DFT results

Pb5S4Se (I4/m), (001) surface, 11.9 Å film by AM05 → electron affinity 3.05 eV
MnSe (Pmm2), Cr$_\text{Mn}$ center (7-fold site), 1-in-12 replacement by r2SCAN meta-GGA → computed widest gap near the Fermi level 0.655 eV, computed gap between filled and empty levels 0.655 eV; vs experimental value: undoped MnSe (NaCl type, Fm-3m): band gap = 2.5 eV
HgCa$_2$I$_4$ (R-3m), sheet, layer count 2 by rVV10 → cleavage energy 0.24 J/m²
Fe$_3$GeTe$_2$ (P6$_3$/mmc) by DFT-LDA → magnetic moment 0.99 μB per atom; vs experimental value: saturation moment per atom = 0.7391 μB (2 K, vibrating-sample magnetometry)
RuZr$_5$Sb$_3$ (P6$_3$/mcm), neutral V$_\text{Sb}$ center, 36-atom host supercell, chemical potentials taken from the elemental phases by PET-MAD-S 1.6 (machine-learned potential) → formation energy 3.14 eV
NiFeMn$_2$ (P4/mmm), Cu$_\text{Fe}$ center, 1-in-8 replacement by DFT (PBEsol) → substitution energy 0.67 eV
ZnHgCdSe$_3$(010) surface (Cm), thickness t = 10.5 Å by HSE06 hybrid DFT → electron affinity 4.25 eV
V$_2$O$_5$ (Cc), neutral v$_\text{O}$ center (site 3 of 5), V-rich environment, 28 atoms per supercell by HSE06 hybrid DFT (remark: doubtful: it includes the strain energy of another functional's geometry) → formation energy -0.94 eV
CoIrCaSi$_2$ (I-4m2), neutral V$_\text{Si}$ center, 25 atoms per supercell by DFT-LDA → density of states within about 0.4 eV of the Fermi level 0.543 states/eV per atom
HfZr2CN2 (I4/mmm) by HSE06 hybrid DFT → density of states within about 0.4 eV of the Fermi level 0.208 states/eV per atom
Cu$_3$Ge (P6$_3$/mmc), Ag$_\text{Cu}$ center, 1-in-18 replacement by v2-sregTM → density of states within about 0.4 eV of the Fermi level 0.274 states/eV per atom
AlB2-type ScB2 (P6/mmm), Ga substituting for Sc, 5.56% Ga by HISS → density of states within about 0.4 eV of the Fermi level 0.194 states/eV per atom
ordered LaTe$_{0.25}$Se$_{0.5}$S$_{1.25}$ (P1) by PET-OMAD-S (machine-learned potential) → volume 24.7 Å³ per atom
PtPdCaGe$_2$(100) surface (I-4m2), thickness t = 8.6 Å by optB88-vdW → density of states within about 0.2 eV of the Fermi level 0.520 states/eV per atom
NbHf$_4$CN$_4$ (R3m), neutral V$_\text{Hf}$ center (site 2 of 4), 30 atoms per supercell by HSE06 hybrid DFT → density of states within about 0.4 eV of the Fermi level 0.147 states/eV per atom
stannite SnZnCu$_2$S$_4$, Ca$_\text{Zn}$ center, 1-in-4 replacement by HSE06 hybrid DFT → computed widest gap near the Fermi level 1.268 eV, computed gap between filled and empty levels 1.268 eV
Al$_5$Ga$_2$N$_7$ (C2/m) by HSE06 hybrid DFT → volume 8.5 Å³ per atom
ordered W$_{0.75}$Mo$_{0.25}$Ge$_{0.5}$Si$_{1.5}$ (C2/m), neutral V$_\text{Ge}$ center, 36 atoms per supercell by r2SCAN meta-GGA → density of states within about 0.4 eV of the Fermi level 0.289 states/eV per atom
InPtMg, (110) film, ~11 Å thick, outermost In replaced by Pb by WC → density of states within about 0.2 eV of the Fermi level 0.479 states/eV per atom
Ni$_2$La$_2$GeP (Amm2) by r2SCAN meta-GGA → volume 20.2 Å³ per atom
PdScSi, (11-20) film, thickness t ≈ 11 Å (ordered-cell indices), Au substitution at the outermost Pd sites by HSE06 hybrid DFT → work function 4.52 eV
TiNbCAs (P-3m1) by optB88-vdW → density of states within about 0.2 eV of the Fermi level 0.257 states/eV per atom
Ag$_{16}$Ca$_6$N (Im-3m), neutral V$_\text{Ag}$ center (12-fold site), 46 atoms per supercell by r2SCAN meta-GGA → density of states within about 0.4 eV of the Fermi level 0.361 states/eV per atom
AlZnCuNi(110) surface (F-43m), thickness t = 4.1 Å by r2SCAN meta-GGA → mean distance to the nearest neighbour 2.447 Å, distance between the film's outermost nuclei 2.394 Å, shortest distance between two atoms 2.415 Å
In$_3$Ni$_2$(11-20) surface (P-3m1), thickness t = 4.4 Å by HSE06 hybrid DFT (remark: doubtful: the k-mesh, or the interpolation on it, may be too coarse) → work function 4.29 eV
hexagonal Nb$_5$Si$_3$, silicon-site vanadium, 1-in-12 replacement by HSE06 hybrid DFT → substitution energy 2.39 eV
InTi$_3$ (Pm-3m) by DFT-LDA (remark: doubtful) → mean Fermi velocity 1.931 10⁵ m/s
NbS$_2$ (R3m) by TM (remark: doubtful: it includes the strain energy of another functional's geometry) → formation energy -1.15 eV per atom; vs experimental value: NbS2 (phase not stated): formation enthalpy = -356 kJ/mol (298.15 K)
Bi$_2$SrLi$_4$ (C2/m) by DFT (PBEsol) → lattice constant a 8.282 Å, lattice constant b 4.788 Å, lattice constant c 8.910 Å, density 5.272 g/cm³, mean distance to the nearest neighbour 2.907 Å, mean distance from Sr to its 14 nearest neighbours 3.576 Å
Hf3Fe2In3 (P31m), Ga substituting for In, 1 in 9 by r2SCAN meta-GGA → substitution energy -0.32 eV
Bi$_2$SnY$_4$ (I-42d), neutral Y$_\text{i}$ center, 28 atoms per supercell by DFT (PBEsol) → density of states within about 0.4 eV of the Fermi level 0.845 states/eV per atom
Ga$_6$Au$_3$Sr$_2$ (P31m), neutral V$_\text{Ga}$ center (4-fold site), 33-atom host supercell, chemical potentials taken from the elemental phases by MACE-MPA-0 (machine-learned potential) → formation energy 0.94 eV